Calculated properties

We ran MACE-MPA-0 (machine-learned potential) on rock-salt germanium(II) sulfide and found that its G_Hill is 32.21 GPa, its polycrystalline Young's modulus (Hill) is 83.94 GPa, its second-order elastic constant C11 is 156.3 GPa, its second-order elastic constant C12 is 28.43 GPa, its second-order elastic constant C44 is 19.58 GPa and its ν_VRH is 0.303. We ran PET-OMat-S (machine-learned potential) on yttrium monoantimonide in F-43m and found that its G_Hill is 2.40 GPa, its polycrystalline Young's modulus (Hill) is 7.04 GPa, its energy relative to the rock-salt phase is 537.1 meV/atom, its ν_VRH is 0.468, its v_L (polycrystal) is 3.078 km/s and its isotropic aggregate V_S is 0.760 km/s. Experiment gives Mn (A12, I-43m) a Young's modulus of 196.13 GPa. Experiment gives Mn (α, complex cubic, I-43m) a shear modulus of 77.6 GPa. When elemental manganese in Im-3m is calculated with MEAM (force field), the G_Hill is 39.73 GPa, the polycrystalline Young's modulus (Hill) is 108.7 GPa, the second-order elastic constant C11 is 153.6 GPa, the second-order elastic constant C12 is 128.0 GPa and the second-order elastic constant C44 is 80.76 GPa. We ran LDA on MgI2 in R-3m and found that its G_Hill is 12.11 GPa, its polycrystalline Young's modulus (Hill) is 30.67 GPa, its second-order elastic constant C11 is 53.73 GPa, its second-order elastic constant C12 is 15.80 GPa and its second-order elastic constant C13 is 9.62 GPa. We ran SevenNet-0 (machine-learned potential) on AuMnSb in I-4m2 (remark: doubtful) and found that its G_Hill is 1.82 GPa, its polycrystalline Young's modulus (Hill) is 5.41 GPa, its ν_VRH is 0.488, its v_L (polycrystal) is 2.939 km/s, its isotropic aggregate V_S is 0.445 km/s and its elastic-constant Debye temperature T_D is 53.64 K. When lutetium orthoniobate in P2/c is calculated with PBEsol, the G_Hill is 67.88 GPa, the polycrystalline Young's modulus (Hill) is 179.0 GPa, the ν_VRH is 0.319, the v_L (polycrystal) is 5.684 km/s and the isotropic aggregate V_S is 2.933 km/s. We ran PET-OMat-S (machine-learned potential) on Ag3Cu3Sn2 in Pm and found that its G_Hill is 19.64 GPa, its polycrystalline Young's modulus (Hill) is 54.78 GPa, its ν_VRH is 0.394, its v_L (polycrystal) is 3.505 km/s, its isotropic aggregate V_S is 1.464 km/s and its elastic-constant Debye temperature T_D is 191.6 K. We ran MACE-MPA-0 (machine-learned potential) on Ti3AlSi in Pm-3m and found that its G_Hill is 46.50 GPa, its polycrystalline Young's modulus (Hill) is 120.5 GPa, its second-order elastic constant C11 is 261.7 GPa, its second-order elastic constant C12 is 16.18 GPa and its second-order elastic constant C44 is 20.94 GPa. We ran SevenNet-l3i5 (machine-learned potential) on KLi2AsO4 in I-42m and found that its G_Hill is 28.54 GPa, its polycrystalline Young's modulus (Hill) is 71.94 GPa, its second-order elastic constant C11 is 98.27 GPa, its second-order elastic constant C12 is 41.50 GPa, its second-order elastic constant C13 is 31.67 GPa and its second-order elastic constant C33 is 60.67 GPa. When GaAlNP in P3m1 is calculated with PET-OMAD-S+D3(BJ) (machine-learned potential), the G_Hill is 52.15 GPa, the polycrystalline Young's modulus (Hill) is 136.7 GPa, the second-order elastic constant C11 is 187.4 GPa, the second-order elastic constant C12 is 79.68 GPa, the second-order elastic constant C13 is 78.39 GPa and the second-order elastic constant C33 is 239.6 GPa. We ran MACE-MPA-0 (machine-learned potential) on Y2HfSiO7 in Cm and found that its G_Hill is 36.30 GPa and its polycrystalline Young's modulus (Hill) is 97.73 GPa. When SrZnSi3 in I4mm is calculated with PET-MAD-S 1.6 (machine-learned potential), the G_Hill is 28.00 GPa, the polycrystalline Young's modulus (Hill) is 73.61 GPa, the second-order elastic constant C11 is 91.46 GPa, the second-order elastic constant C12 is 62.31 GPa, the second-order elastic constant C13 is 39.15 GPa and the second-order elastic constant C33 is 132.0 GPa. We ran MACE-MPA-0 (machine-learned potential) on Ti4In2CO in P-3m1 and found that its G_Hill is 64.26 GPa, its polycrystalline Young's modulus (Hill) is 166.8 GPa, its second-order elastic constant C11 is 212.2 GPa, its second-order elastic constant C12 is 90.10 GPa, its second-order elastic constant C13 is 95.60 GPa and its second-order elastic constant C33 is 253.9 GPa. When LiYS2 in R-3m is calculated with PET-MAD-S 1.6 (machine-learned potential), the G_Hill is 31.97 GPa, the polycrystalline Young's modulus (Hill) is 79.16 GPa, the second-order elastic constant C11 is 119.3 GPa, the second-order elastic constant C12 is 29.55 GPa, the second-order elastic constant C13 is 22.32 GPa and the second-order elastic constant C33 is 77.73 GPa. When CdSe (P63mc) is measured, the shear modulus is 15.3 GPa and the Young's modulus is 42.17 GPa (polycrystal, 295 K, from pulse-echo speeds of sound). When cadmium(II) selenide in P6_3/mmc is calculated with PBE, the G_Hill is 14.45 GPa, the polycrystalline Young's modulus (Hill) is 39.32 GPa and the energy relative to the P3221 phase is -1.35 meV/atom. When unstrained RbI (Fm-3m) is measured, the Young's modulus is 13 GPa (polycrystal, 298 K). When unstrained RbI (NaCl structure, Fm-3m) is measured, the shear modulus is 5.03 GPa (polycrystal, 298 K, Voigt-Reuss-Hill average of single-crystal constants, from single-crystal elastic constants) and the Poisson's ratio is 0.304 (polycrystal, 298 K, Voigt-Reuss-Hill average of single-crystal constants, from single-crystal elastic constants). When RbI in Pm-3m (on the lattice of CsI) is calculated with PET-OMAD-S (machine-learned potential), the G_Hill is 5.44 GPa, the polycrystalline Young's modulus (Hill) is 13.21 GPa, the second-order elastic constant C11 is 23.47 GPa, the second-order elastic constant C12 is -0.18 GPa, the second-order elastic constant C44 is 3.04 GPa and the ν_VRH is 0.214. We ran r²SCAN on Cu2InScO4 in P-3m1 and found that its G_Hill is 44.30 GPa, its polycrystalline Young's modulus (Hill) is 120.6 GPa, its second-order elastic constant C11 is 206.0 GPa, its second-order elastic constant C12 is 77.21 GPa and its second-order elastic constant C13 is 108.2 GPa. When ordered Sn0.3Si0.7 in R3m is calculated with GFN1-xTB (tight binding), the G_Hill is 31.99 GPa, the polycrystalline Young's modulus (Hill) is 83.21 GPa, the second-order elastic constant C11 is 114.1 GPa, the second-order elastic constant C12 is 45.27 GPa, the second-order elastic constant C13 is 42.17 GPa and the second-order elastic constant C33 is 140.5 GPa. Experiment gives Te (P3121) a shear modulus of 16.7 GPa (A8), a Young's modulus of 41 GPa, a C11 of 32.7 GPa (trigonal, single crystal), a C12 of 9 GPa (single crystal, 293 K, ultrasonic), a C13 of 26 GPa and a C33 of 70.8 GPa (single crystal). We ran LDA on trigonal tellurium (remark: doubtful) and found that its G_Hill is 26.21 GPa, its polycrystalline Young's modulus (Hill) is 65.01 GPa, its second-order elastic constant C11 is 61.62 GPa, its second-order elastic constant C12 is 15.34 GPa, its second-order elastic constant C13 is 38.07 GPa and its second-order elastic constant C33 is 97.24 GPa. We ran PET-OMat-S (machine-learned potential) on ScGaN2 in P4/mmm and found that its G_Hill is 132.3 GPa, its polycrystalline Young's modulus (Hill) is 322.5 GPa, its second-order elastic constant C11 is 406.9 GPa, its second-order elastic constant C12 is 51.78 GPa, its second-order elastic constant C13 is 122.2 GPa and its second-order elastic constant C33 is 312.8 GPa. When Zr3C in P6_322 is calculated with SevenNet-l3i5 (machine-learned potential), the G_Hill is 37.37 GPa, the polycrystalline Young's modulus (Hill) is 98.04 GPa, the second-order elastic constant C11 is 134.4 GPa, the second-order elastic constant C12 is 56.61 GPa, the second-order elastic constant C13 is 65.24 GPa and the second-order elastic constant C33 is 139.0 GPa. When wurtzite Si0.5Ge0.5 in P6_3mc is calculated with PBE, the G_Hill is 55.70 GPa, the polycrystalline Young's modulus (Hill) is 133.4 GPa, the energy relative to the P-3m1 phase is 13.77 meV/atom, the ν_VRH is 0.198 and the H_V (empirical estimate) is 8.411 GPa. Experiment gives ZnTe (F-43m) a shear modulus of 23.5 GPa, a Young's modulus of 61 GPa (literature aggregate value), a Poisson's ratio of 0.3 and a longitudinal speed of sound of 3.8 km/s (298 K). When ZnTe in R3m is calculated with bond-order (force field), the G_Hill is 20.99 GPa, the polycrystalline Young's modulus (Hill) is 56.23 GPa, the energy difference ΔE with respect to the wurtzite phase is -0.26 meV/atom, the ν_VRH is 0.339, the v_L (polycrystal) is 3.841 km/s and the isotropic aggregate V_S is 1.894 km/s. When FeSi-type ruthenium monosilicide is calculated with PBEsol, the G_Hill is 110.4 GPa, the polycrystalline Young's modulus (Hill) is 285.8 GPa, the second-order elastic constant C11 is 330.5 GPa, the second-order elastic constant C12 is 181.6 GPa and the second-order elastic constant C44 is 143.9 GPa.